Computed values

## Sn2GePb5 (Pm), under biaxial strain of +1.5% in the (001) plane
DFT-r2SCAN results
lowest optical phonon at the zone centre (negative if imaginary): 13.95 cm⁻¹

## Mg3CuGa3Ge2 (P-62m)
MACE-MPA-0 (machine-learned potential) results
remark: without LO-TO splitting
highest zone-center phonon: 206 cm-1

## Nb3Te2 (I4/mmm), under biaxial strain of -2% in the (001) plane
DFT (LDA) results
theoretical band gap: 0.00 eV

## ordered In0.4Al0.6As (I-4m2)
PET-OMAD-S (machine-learned potential) results
bulk modulus: 62 GPa

## Pb2CdSTe2 (P-3m1)
PET-OMat-S (machine-learned potential) results
lowest optical phonon at the zone centre (negative if imaginary): 37.31 cm⁻¹

## BaAl2Ga2 (I4/mmm)
rev-vdW-DF2 results
density of states within about 0.2 eV of the Fermi level: 0.256 states/eV per atom

## wurtzite indium phosphide
PET-OMAD-S (machine-learned potential) results
bulk modulus: 64 GPa
measured: InP (F-43m): bulk modulus 71 GPa (from measured elastic constants)

## barium yttrium oxide (Fd-3m), under biaxial strain of +0.75% in the (110) plane
PET-OMAD-S (machine-learned potential) results
energy relative to the unstrained cell: 0.383 meV/atom
mean in-plane stress, positive in tension: 0.905 GPa